Calculations on In4SbP3 (Pm-3m) with SCAN+rVV10 yield an enthalpy of formation of 0.0 eV atom⁻¹. With HSE06+D3(BJ), we obtain for In4Se3S3 (Cm) an orientationally averaged effective hole mass (harmonic average) of 0.611 m_0, an ω_max(Γ) of the simulation cell of 310.2 cm-1 and an In2S3–In2Se3 mixing energy (Cm endmembers as reference) of 6.784 meV per atom. Calculations on Ba4MgSe5 (R-3m) with PET-OMAD-S (machine-learned potential) yield a Hill shear modulus of 18.79 GPa, a Hill Young's modulus E_H of 49.05 GPa, a second-order elastic constant C11 of 59.86 GPa, a second-order elastic constant C12 of 31.74 GPa, a second-order elastic constant C13 of 32.28 GPa and a second-order elastic constant C33 of 64.90 GPa. Calculations on Be2PAt (I-42d) with PET-MAD-S 1.6+D3(BJ) (machine-learned potential) yield a V/N of 20 Å^3/atom. With DFT-r2SCAN, we obtain for BaSrLuBiO6 (F-43m) (remark: doubtful) an orientationally averaged effective hole mass (harmonic average) of 0.910 m_0. With DFT-r2SCAN, we obtain for Co3Al2 (R-3m) an enthalpy of formation of -0.2 eV atom⁻¹. With DFT-r2SCAN, we obtain for Ga4AlBN6 (R3) (uniaxial [0001] strain of +1%) a static dielectric constant κ of 10. Calculations on LiCd2GaS4 (I-42m) (+1.5% (001) biaxial strain) with DFT-r2SCAN yield a calculated E_gap of 2.5 eV. Calculations on Heusler VFe2Si (at a pressure of 7.5 GPa) with r2SCAN+SOC yield a total magnetic moment per atom of 0.2 μB/atom. Calculations on BaTiP2S8 (P-3) with DFT-HSE06 yield a length of lattice vector a of 5.947 Å, a unit-cell edge length c of 8.726 Å, a mass density of 3.129 g cm⁻³, an average nearest-neighbor distance ⟨d_NN⟩ of 2.188 Å and an average nearest-neighbor distance around P (CN = 4) of 2.050 Å. With r2SCAN+D3(BJ), we obtain for CuBrCl (P21/m) (on the lattice of AgBrCl) a lowest zone-centre optic mode frequency (negative when imaginary) of 35.85 cm-1. Calculations on Sr2ZrPbO6 (R3) with DFT-PBEsol yield a second-order elastic constant C44 of 54.19 GPa, an ω_max(Γ) of the simulation cell of 712.0 cm-1, a polycrystalline Poisson's ratio ν (Hill average) of 0.307, a longitudinal sound velocity v_l (polycrystalline) of 5.614 km/s, a shear sound speed (polycrystalline) of 2.965 km/s and a Debye characteristic temperature from elastic data of 407.3 K. Calculations on VMo (P4/nmm) (4/4 SL) with DFT-r2SCAN yield a basal-plane ρ_e-ph at room temperature of 11.76 μΩ-cm, a phonon-limited resistivity along the c axis at room temperature of 17.97 μΩ-cm, an electron-phonon coupling parameter of 0.592 and an electron mean free path λ (300 K) of 6.579 nm. With DFT-HSE06, we obtain for matlockite (PbFCl) (P4/nmm) a calculated E_gap of 4.5 eV. Measurements on PbFCl (P4/nmm) find an optical gap of 4.59 eV (single crystal, transmission edge). Calculations on Sr2SiO4 (Fddd) with DFT (LDA) yield an average electron effective mass of 0.42 m_0. With DFT-PBEsol, we obtain for Au5InGe (P4/mmm) an enthalpy of formation of 0.0 eV atom⁻¹.